Computed values

| Formula | Space group | Case | Method | Remark | Result | measured |
|---|---|---|---|---|---|---|
| fluorite-type PtSn2 | - | - | MS2 | - | density of states within about 0.2 eV of the Fermi energy 0.317 states/eV per atom; average band velocity magnitude at EF 9.007 10⁵ m/s | - |
| SnGe2SiO8 | #5 | -1.5% biaxial strain in the (100) plane | PBEsol | - | calculated energy band gap 2.89 eV | - |
| lanthanum oxide | #62 | - | MACE-MPA-0 (machine-learned potential) | - | atomic volume 16.0 Å³ per atom | La2O3 (Ia-3): volume 18.62 Å³/atom (diffraction) |
| HfZr2SiO8 | #166 | - | r²SCAN | - | electron band mass 1.37 mₑ | - |
| Fe3SSe2 | P4/nmm | +0.8% biaxial strain in the (001) plane | LDA | - | density of states within about 0.4 eV of the Fermi energy 0.708 states/eV per atom; largest single-site spin moment (m_max) 0.000 μ_B | - |
| CuPdNiGa | F-43m | - | PBE | - | atomic volume 13.1 Å³ per atom | - |
| MoIrSi (molybdenum iridium silicide) | #216 | - | r²SCAN | - | atomic volume 16.5 Å³ per atom | - |
| SiO2 | Pna21 | +0.8% uniaxial strain along [001] | BKS (force field) | doubtful: it relaxed to a cell whose proportions differ from the given one's by over 8% | lowest zone-center optical phonon frequency (negative if imaginary) -46.70 cm^-1 | - |